TaTlSe2 (space group P-6m2) | r2SCAN+rVV10 | average volume per atom 24 Å3/atom
ZnPtYb (space group Pnma) | r2SCAN | average volume per atom 19 Å3/atom
wurtzite indium phosphide | r2SCAN+rVV10 | average volume per atom 25 Å3/atom [experiment: InP (F-43m): volume = 25.27 Å³/atom (diffraction)]
Ga6CdMgEr2 (space group Imm2) | r2SCAN | average volume per atom 19 Å3/atom
cesium germanium trichloride (space group Cmc2_1) | r2SCAN+rVV10 | average volume per atom 31 Å3/atom
Ga2Y (space group P6/mmm) | PBEsol | average volume per atom 20 Å3/atom [experiment: volume = 21.10 Å³/atom (diffraction)]
YCa2KO4 (space group Fmm2) | r2SCAN | average volume per atom 15 Å3/atom
HgBaOTe (space group Cmc2_1) | vdW-DF-cx | average volume per atom 28 Å3/atom